{"formula": "wurtzite CdO", "xc": "DFT-PBEsol", "volume [Å³ per atom]": 16.3, "experiment": "CdO (Fm-3m): volume = 12.95 Å³/atom (diffraction)"}
{"formula": "tetragonal Zn4CaGe3", "sg": "P4/mmm, No. 123", "xc": "DFT (r2SCAN)", "lattice constant a [Å]": 4.316, "lattice constant c [Å]": 7.992}
{"formula": "shcherbinaite (V2O5)", "case": "substitutional Y impurity at the vanadium site (Y_V), substituted fraction x = 1/8", "xc": "optB88-vdW", "remark": "doubtful", "calculated widest gap near the Fermi level [eV]": 0.764, "experiment": "undoped V2O5 (Pmmn): band gap = 2.3 eV"}
{"formula": "(100)-oriented monoclinic AgNaF2 surface", "sg": "C2/m, No. 12", "case": "13.6 Å slab", "xc": "hybrid DFT (HSE06)", "ionization potential [eV]": 6.85}
{"formula": "tetragonal CoRuZrSc", "sg": "P4mm, No. 99", "case": "substitutional Hf impurity at the Sc site (Hf_Sc), substituted fraction x = 1/8", "xc": "PBEsol+DMFT", "largest lasting moment of a d shell in the paramagnet [μB]": 0.307, "largest instantaneous moment of a d shell [μB]": 1.466}
{"formula": "TiGe2", "case": "(0001)-oriented slab, ~11 Å thick, outermost Ti replaced by Hf", "xc": "DFT (r2SCAN)", "density of states within about 0.2 eV of the Fermi level [states/eV per atom]": 0.429}
{"formula": "Ag2Cu3", "sg": "I4/mmm", "xc": "EAM (force field)", "shear modulus (Hill average) [GPa]": 28.00, "Young's modulus (Hill average) [GPa]": 77.86, "elastic constant C11 [GPa]": 145.6, "elastic constant C12 [GPa]": 88.25, "elastic constant C13 [GPa]": 120.0, "elastic constant C33 [GPa]": 138.8}
{"formula": "(100)-oriented tetragonal MoW surface", "sg": "P4/nmm, No. 129", "case": "8.9 Å slab", "xc": "HSE12s", "work function [eV]": 4.82}
{"formula": "hexagonal CdPbSe2", "sg": "P6_3mc, No. 186", "xc": "DFT-PBEsol", "volume [Å³ per atom]": 29.4}
{"formula": "Co7Pd4Ni3", "sg": "P3m1", "case": "Pt substituting for Pd (site 4 of 4), 8.33% Pt", "xc": "DFT (r2SCAN)", "density of states within about 0.4 eV of the Fermi level [states/eV per atom]": 0.895, "spin polarisation near the Fermi level [%]": -62.62, "largest spin moment on one atom [μB]": 2.060}
{"formula": "Sc3In2Se6", "sg": "C2/m", "xc": "DFT-PBEsol", "density of states within about 0.4 eV of the Fermi level [states/eV per atom]": 0.251, "shear modulus (Hill average) [GPa]": 28.33, "Young's modulus (Hill average) [GPa]": 69.84, "Poisson's ratio (Hill average)": 0.233, "longitudinal speed of sound in a polycrystal [km/s]": 3.985, "transverse speed of sound in a polycrystal [km/s]": 2.352}
{"formula": "Pt2RhTi3", "case": "(110)-oriented slab, thickness ≈ 8 Å, indexed as {110} in the underlying tetragonal cell, Au substituted for the outermost Pt", "xc": "optPBE-vdW", "calculated band gap [eV]": 0.00}
{"formula": "monoclinic Au8PdMg2", "sg": "C2/m, No. 12", "xc": "DFT-PBEsol", "bulk modulus [GPa]": 149}
{"formula": "monoclinic RuMgO4", "sg": "P2_1/c, No. 14", "xc": "SevenNet-l3i5 (machine-learned potential)", "shear modulus (Hill average) [GPa]": 59.70, "Young's modulus (Hill average) [GPa]": 158.6, "Poisson's ratio (Hill average)": 0.328, "longitudinal speed of sound in a polycrystal [km/s]": 7.016, "transverse speed of sound in a polycrystal [km/s]": 3.546, "elastic Debye temperature [K]": 531.6}
{"formula": "orthorhombic Cu5Au", "sg": "Cmmm, No. 65", "xc": "DFT-PBEsol", "density of states within about 0.4 eV of the Fermi level [states/eV per atom]": 0.291}
{"formula": "monoclinic AlGa5N4As2", "sg": "Cm, No. 8", "case": "neutral Ga vacancy (V_Ga) (site 5 of 5), 36-atom cell, chemical potentials of the pure elements", "xc": "DFT-PBEsol", "formation energy [eV]": 2.73}